When TiO2 (anatase, I41/amd) is measured, the band gap is 3.2 eV (bulk). When TiO2 (space group P42/nmc) is calculated with HSE03, the calculated energy band gap is 3.77 eV.

Measurements on Al0.5In0.5N (alloy, wurtzite, P63mc) find an optical gap of 2.56 eV (film, sputtered on sapphire, degenerate n-type 10^20-10^21 cm-3, Burstein-Moss shifted). We ran HSE06@PBE on InAlN2 (space group P3m1) (+2% biaxial strain in the (10-10) plane) and found that its calculated energy band gap is 1.76 eV.

When MgGa₂O₄ (space group Fd3̄m, No. 227) (on the lattice of CdGa2O4) is calculated with WC, the calculated energy band gap is 2.51 eV.

When NaBiS2 (alloy, Fm-3m) is measured, the band gap is 1.4 eV (nanostructure, optical absorption). When NaBiS₂ (space group R3̄m, No. 166) (-1% biaxial strain in the (0001) plane) is calculated with HSE06@PBE, the calculated energy band gap is 2.14 eV.

As measured, MgZn2O3 (alloy, P63mc) has a band gap of 3.99 eV (film, optical transmission). When MgZn₂O₃ (space group P6₃mc, No. 186) is calculated with PBE+D3, the calculated energy band gap is 1.48 eV.

In experiments on unstrained CsAu (Pm-3m), the optical gap is 2.6 eV (optical absorption). We ran PBE+D4 on CsCl-type CsAu (space group Pm3̄m, No. 221) (+2.4% uniaxial strain along [001], other dimensions held) and found that its calculated energy band gap is 0.99 eV.

We ran DFT-PBE on Ge₂ZrHfO₆ (space group Amm2, No. 38) and found that its calculated energy band gap is 2.52 eV.

We ran PW91 on TaMoS₃Se (space group P3m1, No. 156) and found that its calculated energy band gap is 0.00 eV.

We ran LDA (VWN) on SnSi₂CGe₂ (space group P3m1, No. 156) (at 4 GPa) and found that its calculated energy band gap is 0.00 eV.

As measured, unstrained MoP (P-6m2) has a band gap of 0 eV (a metal, no gap). When hexagonal MoP (+2.4% biaxial strain in the (0001) plane) is calculated with rSCAN, the calculated energy band gap is 0.00 eV.

When Na₃VAs₂Cl₂ (space group Fmm2, No. 42) (at 0.5 GPa) is calculated with DFT-PBE, the calculated energy band gap is 0.32 eV.

We ran HSE06@PBE on a 2D form of WSeTe and found that its calculated energy band gap is 1.65 eV.

We ran rev-vdW-DF2 on TiSn2S3Se3 (space group P3m1) and found that its calculated energy band gap is 0.00 eV.

When Ge4S7Se (space group R3m) (on the lattice of Sn4S7Se) is calculated with HSEsol (remark: doubtful: the step to a band edge, which was taken from another method's bands, may not hold here), the calculated energy band gap is 0.56 eV.

When CsRb₃Cl₂Br₂ (space group I4/mmm, No. 139) is calculated with HSE06@PBE, the calculated energy band gap is 5.56 eV.

We ran DFT-r2SCAN on Y₃TiO₆ (space group P6̄2m, No. 189) (+2% biaxial strain in the (0001) plane, other dimensions held) and found that its calculated energy band gap is 0.00 eV.

When MoSeTe (space group P6̄m2, No. 187) (-4.5% biaxial strain in the (0001) plane) is calculated with GW (G0W0 from PBE), the calculated energy band gap is 0.70 eV.

We ran DFT-PBE on Li₄RuIrO₆ (space group C2, No. 5) (+2.4% biaxial strain in the (010) plane, other dimensions held) (remark: doubtful: the gap is so narrow that the bands may be crossed or inverted) and found that its calculated energy band gap is 0.03 eV.

We ran DFT-r2SCAN on Zn3In2Te6 (space group P3m1) and found that its calculated energy band gap is 0.00 eV.

We ran DFT (LDA) on MgCd₃Te₄ (space group Pm, No. 6) and found that its calculated energy band gap is 0.89 eV.

When RbLiTa₂O₆ (space group Pmm2, No. 25) (-1% uniaxial strain along [100]) is calculated with HSE06@PBE, the calculated energy band gap is 4.04 eV.

We ran HSE06@PBE on Ag2IBr (space group Imm2) and found that its calculated energy band gap is 1.69 eV.

We ran DFT-PBEsol on Cd₂PbSe₃ (space group I4̄m2, No. 119) and found that its calculated energy band gap is 0.90 eV.

Experiment gives LiCl (Fm-3m) at ambient pressure an optical gap of 8.6 eV (lowest absorption peak). We ran GW (G0W0 from LDA) on LiCl (space group Fm3̄m, No. 225) (at 3 GPa) and found that its calculated energy band gap is 9.36 eV.

When Ti₃Mo₅N₈ (space group Pmm2, No. 25) (+3% uniaxial strain along [001]) is calculated with DFT-r2SCAN, the calculated energy band gap is 0.00 eV.

We ran DFT-PBEsol on Pb2Cd3S4Se (space group Imm2) (+1.5% biaxial strain in the (001) plane) and found that its calculated energy band gap is 1.02 eV.

We ran HSE06@PBE on Mg4CdZnAs4 (space group Pm) and found that its calculated energy band gap is 1.09 eV.

When Al₃InP₄ (space group P4̄3m, No. 215) (+0.5% uniaxial strain along [001]) is calculated with PBE+D3(BJ), the calculated energy band gap is 1.72 eV.

When Li₂BiNbO₆ (space group R3̄, No. 148) (at 6 GPa) is calculated with DFT-PBE, the calculated energy band gap is 1.54 eV.

When Ti₂Ta₂NbCo₅ (space group P4/mmm, No. 123) (+3% biaxial strain in the (110) plane) is calculated with DFT-PBE, the calculated energy band gap is 0.00 eV.

We ran r2SCAN0 on CdZnSeTe (space group R3m) and found that its calculated energy band gap is 2.41 eV.

We ran DFT-PBE on AuNbCGe (space group R3m, No. 160) and found that its calculated energy band gap is 0.00 eV.